DFT results

Formula & Symmetry & System & Method & Result & experiment \\
\hline
WTiO₄ & #65 & (001) biaxial strain, ε = -0.75% & PBE & DOS near EF (about ±0.2 eV) 0.634 states/eV per atom; strain-induced change in total energy 1.648 meV per atom; half-trace of the in-plane stress tensor (compression negative) -3.027 GPa & - \\
GaBP2 & P3m1 & - & PET-OMat-S (machine-learned potential) & shear modulus (VRH average) 74.31 GPa; Hill Young's modulus EH 179.3 GPa; C11 183.5 GPa; C12 50.97 GPa; C13 42.15 GPa; C33 294.5 GPa & - \\
CoPdSi & #189 & (0001)-layered antiferromagnetic order & PBEsol & calculated band-gap energy 0.00 eV & - \\
CoB & Pnma & - & PBEsol & theoretical density 7.702 g/cm^3; average nearest-neighbour interatomic distance 1.952 Å; unit-cell parameter a 5.078 Å; b-axis length 3.051 Å; lattice parameter c 3.882 Å; ⟨d⟩ from the Co site to its 7 NNs 2.090 Å & density 7.25 g/cm³ (orthorhombic), a = 5.25, b = 3.042, c = 3.956 Å (powder X-ray diffraction, on the paper's own axes) \\
PbNbO3 & Pm-3m & on the lattice of BaNbO3 & r2SCAN & DOS near EF (about ±0.2 eV) 0.401 states/eV per atom & - \\
MnP-type chromium phosphide & - & - & PBE & DOS near EF (about ±0.2 eV) 0.809 states/eV per atom & - \\
MgScLuO₄ & #107 & - & SevenNet-l3i5 (machine-learned potential) & mean atomic volume 11.5 A^3/atom & - \\
Li₃Fe₃PdO₈ & #166 & - & LDA+U & total magnetic moment per atom 1.00 μB/atom & - \\
RuNiAl₄ & #166 & - & PET-OMat-S (machine-learned potential) & mean atomic volume 16.1 A^3/atom & - \\
HfSiO₄ (hafnium silicate) & #82 & lattice parameters set to GeSiO₄ values & HSE06 & calculated band-gap energy 6.82 eV & unstrained HfSiO4 (amorphous): band gap 6.0 eV \\
Pt₃CdO₆ & #65 & - & r2SCAN & mean atomic volume 11.8 A^3/atom & - \\
Ge₂Si & #156 & - & MACE-MPA-0 (machine-learned potential) & mean atomic volume 22.5 A^3/atom & - \\
Sr₂HfGeO₆ & #225 & - & PBE & mean atomic volume 12.7 A^3/atom & - \\
AsB₃O₆ & #5 & - & PBEsol & B0 54 GPa & - \\
Ba₂SiNbS₆ & #164 & - & PBEsol & mean atomic volume 21.9 A^3/atom & - \\
Si₈CGe₇ & #5 & (001) biaxial strain, ε = +0.75% & GFN1-xTB (tight binding) & mean atomic volume 21.3 A^3/atom & - \\
paraelectric hexagonal YMnO3 & P63/mmc & -1% biaxial strain in the (10-10) plane & PBE & lattice parameter c 11.22 Å; theoretical density 5.043 g/cm^3; average nearest-neighbour interatomic distance 1.987 Å; distance from manganese to the closest atom in its first coordination shell 1.873 Å; maximum first-shell Mn–neighbour separation r_max 2.105 Å; perpendicular strain ε⊥ along the (101̄0) normal 1.124 % & unstrained YMnO3 (hexagonal, P63cm): density 5.14 g/cm³ (single crystal) \\
Pb₄SnSe₅ & #139 & +1.6% biaxial strain parallel to (001), zero out-of-plane strain & LDA & strain-induced change in total energy 6.574 meV per atom; half-trace of the in-plane stress tensor (compression negative) 2.272 GPa & - \\
LaHfNO₂ & #24 & - & LAK & directional harmonic mean hole mass ⟨1/mh*⟩⁻¹ 1.266 m0 & - \\
B2 ruthenium aluminide & - & - & MACE-MPA-0 (machine-learned potential) & B0 190 GPa & bulk modulus 208 GPa (polycrystal, experimental column of Table 8) \\
KCr₃O₈ & #12 & uniaxially strained by -2% along [001] & PBEsol & maximum first-shell Cr–neighbour separation r_max 1.918 Å; ⟨ε⊥⟩ 0.364 % & - \\
Hf₂VS₆ & #12 & (010) biaxial strain, ε = +2.4% & PBE+D3(BJ) & unit-cell parameter a 13.21 Å; b-axis length 3.460 Å; lattice parameter c 8.457 Å; theoretical density 5.348 g/cm^3; average nearest-neighbour interatomic distance 2.458 Å; distance from vanadium to the closest atom in its first coordination shell 2.406 Å & - \\
NbSe₂ (niobium diselenide) & - & ultrathin sheet & r2SCAN & work function φ 5.72 eV & - \\
BaYCu2O5 & P4/mmm & -1.5% biaxial strain in the (001) plane & PET-OMAD-S (machine-learned potential) & mean atomic volume 11.9 A^3/atom & - \\